First-principles data

Compound, Symmetry, Theory, Result, measured
Heusler Ru2TiSn, Fm-3m, r2SCAN+D4, unit-cell edge length a 6.239 Å, -
L12 uranium trialuminide, -, r2SCAN+D3, unit-cell edge length a 4.262 Å, a = 4.287 Å (cubic)
manganese germanium diphosphide, I-42d, vdW-DF3-opt2, unit-cell edge length a 5.502 Å; c-axis length 10.485 Å, -
intermetallic CeRhIn5, P4/mmm, r2SCAN+D4, unit-cell edge length a 4.668 Å; c-axis length 7.503 Å, "a = 4.638, c = 7.521 Å (tetragonal HoCoGa5-type, single crystal, 1.9 K, single-crystal neutron diffraction)"
Rh2S3, Pbcn, BLYP, unit-cell edge length a 8.736 Å; b-axis lattice constant 6.158 Å; c-axis length 6.318 Å, "a = 8.462, b = 5.985, c = 6.138 Å (diffraction, on the paper's own axes)"
barium hexaboride, Pm-3m, optB88-vdW, unit-cell edge length a 4.265 Å, "a = 4.28 Å (CaB6 type, X-ray diffraction)"
LaSbS2Br2, P2_1/c, DFT-r2SCAN, unit-cell edge length a 8.796 Å; b-axis lattice constant 9.320 Å; c-axis length 17.847 Å; β angle 103.90 deg, -
AuGa2, Fm-3m, DFT-r2SCAN, unit-cell edge length a 6.099 Å, a = 6.075 Å (fluorite type)